At the CAM-B3LYP level, ordered Sc₀.₂₅In₀.₅Al₀.₂₅N in I4/mmm shows a calculated Eg of 4.8 eV. At the DFT (PBEsol) level, Ta₇W in R3̄m shows a calculated Eg of 0.0 eV. At the HISS level, AuCoCuNi₂ in P4mm (ε_biax = +0.8% in the (001) plane) shows a calculated Eg of 0.0 eV. According to mBEEF, Hf₃In₂Ir₂MgNi in Amm2 has a calculated Eg of 0.0 eV. According to AM05, Al₂CuIS₃ in Cm (ε = +4.5% along [100], all other strain components zero) has a calculated Eg of 1.4 eV. At the hybrid DFT (HSE06) level, YAlO2S in P4mm (-2.4% biaxial strain in the (001) plane) shows a calculated Eg of 4.6 eV. At the hybrid DFT (HSE06) level, zinc carbodiimide (ZnCN₂) in P6₃/mmc shows a calculated Eg of 3.1 eV. Experimentally, ZnCN2 (I-42d) has a band gap of 4.32 eV (indirect gap). At the DFT (r2SCAN) level, ordered Ba₀.₂₅Ca₀.₇₅S in Cmmm shows a calculated Eg of 2.6 eV.